First-principles data

- TiAs2S2 (R-3m): PBE+D3 magnetic moment per atom 0.00 Bohr magnetons per atom
- sodium vanadium sulfide (Na3VS4) (I-43m), start: HSE06: GW (G0W0 from HSE06) computed energy band gap 2.42 eV; vs experiment: Na3VS4 (P-421c): optical gap = 2.1 eV (roughly, at an unstated temperature, by diffuse reflectance, on a powder)